{"formula": "In₃Na₅O₄", "sg": "C2/m", "xc": "TPSS", "remark": "doubtful: it includes the strain energy of another functional's geometry", "E_f [eV per atom]": -0.87}
{"formula": "Nb₂CN", "sg": "Pmmn", "case": "under uniaxial strain of -1% in the [001] direction", "xc": "DFT (r2SCAN)", "calculated energy gap [eV]": 0.00}
{"formula": "Mo₄GaSe₄S₄", "sg": "Cm", "case": "under uniaxial strain of -2.25% in the [001] direction", "xc": "hybrid DFT (HSE06)", "maximum site-projected spin moment [Bohr magnetons]": 0.194}
{"formula": "Ag₆GaSb", "sg": "Pmm2", "case": "under uniaxial strain of -2.25% in the [100] direction", "xc": "DFT (r2SCAN)", "N(E) within ~0.2 eV of E_F [states/eV per atom]": 0.279, "E(ε) − E(0) [meV atom⁻¹]": 2.139, "σ_uniaxial (tensile > 0) [GPa]": -1.563}
{"formula": "In3GaP4", "sg": "R3m", "case": "+1.5% uniaxial strain along [0001]", "xc": "DFT (PBEsol)", "reciprocal of the direction-averaged inverse hole effective mass [m0]": 0.121, "E(ε) − E(0) [meV atom⁻¹]": 1.940, "σ_uniaxial (tensile > 0) [GPa]": 1.773}
{"formula": "YScAlN₃", "sg": "Imm2", "xc": "DFT (PBE)", "reciprocal of the direction-averaged inverse hole effective mass [m0]": 0.388}
{"formula": "CuAu-ordered InGaSb₂", "xc": "DFT (PBE)", "unit-cell edge length a [Å]": 4.537, "c-axis lattice parameter [Å]": 6.459, "theoretical density [g/cm³]": 5.346, "average nearest-neighbor distance ⟨d_NN⟩ [Å]": 2.754}
{"formula": "CsCaMnF₆", "sg": "Imma", "xc": "DFT (r2SCAN)", "maximum site-projected spin moment [Bohr magnetons]": 3.720}
{"formula": "In3Al3N5P", "sg": "P3m1", "case": "on the lattice of Ga3Al3N5P", "xc": "DFT (PBE)", "N(E) within ~0.4 eV of E_F [states/eV per atom]": 0.092}
{"formula": "FeSn₂", "sg": "Fmmm", "case": "under uniaxial strain of +1% in the [001] direction", "measured": "unstrained FeSn2 (I4/mcm): volume = 18.97 Å³/atom (diffraction)", "xc": "DFT (PBEsol)", "average volume per atom [Å³ per atom]": 18.3}
{"formula": "H-LaBO₃", "case": "under uniaxial strain of +1% in the [001] direction", "xc": "mBJ", "reciprocal of the direction-averaged inverse hole effective mass [m0]": 1.681}
{"formula": "TiCl₄", "sg": "P2/c", "measured": "TiCl4 (P21/c): volume = 29.62 Å³/atom (150 K, diffraction)", "xc": "PET-OMAD-S+D3(BJ) (machine-learned potential)", "average volume per atom [Å³ per atom]": 23.0}
{"formula": "Cu₃Co", "sg": "Fm3̄m", "xc": "WC", "remark": "not the ground state", "N(E) within ~0.2 eV of E_F [states/eV per atom]": 1.480, "mean Fermi velocity ⟨v_F⟩ [10⁵ m/s]": 1.696, "spin polarization P close to the Fermi level [%]": -76.23, "maximum site-projected spin moment [Bohr magnetons]": 1.451}
{"formula": "SrSi₂", "sg": "R3̄m", "xc": "DFT (r2SCAN)", "remark": "without LO-TO splitting", "highest phonon wavenumber at q = 0 (without LO–TO splitting) [1/cm]": 403}
{"formula": "Mo₄IrPt₃", "sg": "Pmm2", "case": "biaxially strained by -1.5% in the (001) plane", "xc": "DFT (LDA)", "unit-cell edge length a [Å]": 2.667, "lattice parameter b [Å]": 4.340, "c-axis lattice parameter [Å]": 9.798, "theoretical density [g/cm³]": 17.00, "average nearest-neighbor distance ⟨d_NN⟩ [Å]": 2.667, "distance from molybdenum to the closest atom in its first coordination shell [Å]": 2.667}
{"formula": "Ag₂InSn", "sg": "P6̄m2", "case": "under uniaxial strain of +1.5% in the [0001] direction", "xc": "PET-MAD-S 1.6 (machine-learned potential)", "average volume per atom [Å³ per atom]": 21.4}
{"formula": "GdYbAl₂O₆", "sg": "P3̄m1", "case": "pressure: 10 GPa", "xc": "DFT (PBEsol)", "average volume per atom [Å³ per atom]": 11.1}
{"formula": "beta-Ga₂O₃", "sg": "C2/m", "case": "biaxially strained by +3% in the (100) plane", "xc": "DFT (PBEsol)", "E(ε) − E(0) [meV atom⁻¹]": 12.96, "direction-averaged in-plane stress σ_ip (positive for tension) [GPa]": 6.597}
{"formula": "ZnSe", "measured": "formation enthalpy = -0.8457 eV/atom (298 K)", "xc": "PBE+D3(BJ)", "E_f [eV per atom]": -0.66}
{"formula": "Ti4C3N", "sg": "Pm-3m", "case": "+0.8% biaxial strain in the (001) plane", "xc": "PET-MAD-S 1.6 (machine-learned potential)", "average volume per atom [Å³ per atom]": 10.2}
{"formula": "ZnIn₂S₄", "sg": "I4̄", "measured": "ZnIn2S4 (R3m): refractive index = 2.5 (single crystal, at 480 nm, interference fringes at 10 micrometre wavelength); ZnIn2S4 (phase not stated): electronic permittivity = 6 (in the basal plane, 300 K, uniaxial (non-spinel) modification, infrared)", "xc": "DFT (PBEsol)", "frequency of the lowest Γ-point optical mode (negative values denote imaginary frequencies) [1/cm]": 80.79, "relative permittivity ε_r (electronic contribution, averaged over directions)": 6.453, "static refractive index n(0) averaged over directions": 2.540}
{"formula": "BaSrGe₆", "sg": "Fm3̄m", "xc": "PET-MAD-S 1.6 (machine-learned potential)", "average volume per atom [Å³ per atom]": 23.4}
{"formula": "Mn₂FeNi₉", "sg": "Cmmm", "case": "biaxially strained by +1% in the (001) plane", "xc": "DFT (PBEsol)", "unit-cell edge length a [Å]": 4.998, "lattice parameter b [Å]": 15.00, "c-axis lattice parameter [Å]": 3.467, "theoretical density [g/cm³]": 8.866, "average nearest-neighbor distance ⟨d_NN⟩ [Å]": 2.467, "distance from nickel to the closest atom in its first coordination shell [Å]": 2.462}
{"formula": "CoNiIn2", "sg": "P4/mmm", "case": "+1% biaxial strain in the (100) plane", "xc": "DFT (LDA)", "average volume per atom [Å³ per atom]": 14.4}